At the Boltzmann equation in the hybrid HSE06, with Cd's mass set to 24.3 level, monoclinic CdMg2Te3 (space group Cc, No. 9) (temperature: 300, mass of: Cd, mass: 24.3) shows a relative contribution of four-phonon processes to the scattering of heat-carrying modes at room temperature, from the HSE06 Boltzmann transport equation with the atomic mass of one element modified of 18.4 %, a median mean free path for heat conduction at room temperature from the phonon Boltzmann equation with HSE06 and a modified mass for one element of 326.6 nm, an a-axis phonon thermal conductivity κ_ph at room temperature from HSE06 Boltzmann transport with one element's mass artificially changed of 12.38 W m-1 K-1, a HSE06 phonon thermal conductivity in the b direction at room temperature from Boltzmann transport theory with one element's mass artificially altered of 11.88 W m-1 K-1 and a c-axis κ_L at room temperature (HSE06, phonon BTE, one element's mass modified) of 12.51 W m-1 K-1.
According to r2SCANh, minium (Pb3O4) has an electronic dielectric constant of 4.95.
At the DFT (r2SCAN) level, monoclinic InZnAgTe3 (space group Cm, No. 8) shows a ρ_calc of 5.77 g/cm³, an energy above the convex hull of competing phases of 15 meV per atom and a crystal binding energy relative to isolated atoms of 2.68 eV atom⁻¹.
At the DFT (r2SCAN) level, the cubic Au13Li3(111) surface (space group Im-3m, No. 229) shows a WF of 4.78 eV.
At the r2SCAN, on the structure from r2SCANh level, tetragonal BeAg2SiTe4 (space group I-4, No. 82) shows a r2SCAN electronic dielectric constant ε_∞ of 8.92.
At the DFT (r2SCAN) level, orthorhombic TiNi2O4 (space group Cmmm, No. 65) shows a shear modulus μ of 76 GPa and a Young's modulus E of 194 GPa.
At the linear response in r2SCAN level, HoCoGe3 (space group Cmmm) shows a dimensionless e-ph coupling constant of 0.65.
At the r2SCAN, intrinsic part, bands filled at 300 K level, SbTeSe3 (space group P21/m) shows a r²SCAN intrinsic SHC for a spin current polarized along its flow direction of 130 ħ/e S/cm and a σ_SH (r2SCAN) of 1 ħ/e S/cm.
According to DFT (r2SCAN), Sr3SiO5 (space group P63mc) has a volume per atom of 15.9 Å^3/atom. When Sr3SiO5 (P4/ncc) is measured, the volume is 14.32 Å³/atom (diffraction).
According to DFT (r2SCAN), tetragonal Sc4AsS4 (space group I4/m, No. 87) has a r2SCAN resistivity of a square wire of width 8 nm at room temperature, including any spin-orbit correction of 57.9 uOhm cm, a Drude relaxation time at room temperature (r2SCAN, with any spin-orbit correction) of 15.6 fs, a Ziman resistivity ρ_e-ph at T = 77 K (r²SCAN plus SOC correction, if any) of 3.61 uOhm cm, a plasma energy ħω_p calculated with r2SCAN, including any SOC shift of 2.92 eV, a phonon-limited (1/ρ)(dρ/dT) at room temperature of 0.394 % per K and a resistivity anisotropy ρ_max/ρ_min (r2SCAN, with any spin-orbit correction) of 1.13.
At the G0W0@r2SCAN level, trigonal In3Na2Ge (space group P3m1, No. 156) (start: r²SCAN) shows a G0W0 quasiparticle lifetime of electrons 2 eV above the Fermi level of 13.3 fs, a G₀W₀ IMFP for 2 eV electrons of 8.3 nm, a G0W0 hole lifetime at 2 eV of 3.5 fs, an inelastic scattering length of holes at 2 eV in the G0W0 approximation of 2.2 nm and a G₀W₀ IMFP for 5 eV electrons of 1.7 nm.
According to DFT (r2SCAN), the (041) surface of BaMg4Si2 (space group Cmmm) has a WF of 2.90 eV.
According to DFT (r2SCAN), orthorhombic Ni3MgSi2 (space group Imma, No. 74) has a formation energy per atom of -0.48 eV atom⁻¹.
At the DFT (r2SCAN) level, MnB (space group Cmcm) shows a formation energy per atom of -0.46 eV atom⁻¹. In the lab, MnB (orthorhombic, Pnma) shows a formation enthalpy of -75.3 kJ/mol (298.15 K).
At the vdW-DF-cx level, tetragonal Al5Ta (space group P4/nmm, No. 129) shows a net spin moment of 0.00 μ_B/atom.
At the HSE06 with independent particles, at long wavelengths level, orthorhombic CuY2TlS4 (space group Cmcm, No. 63) (wavelength: 225) shows a static refractive index (HSE06, independent-particle approximation) of 2.51 and a HSE06 independent-particle birefringence in the long-wavelength limit of 0.034.